DFT results

r2SCAN+rVV10 predicts that CdCu₂SiS₄ (Pc, monoclinic) has a volume per atom of 19 Å³/atom. Experiment gives CdCu2SiS4 (Pmn21) a volume of 19.24 Å³/atom (diffraction).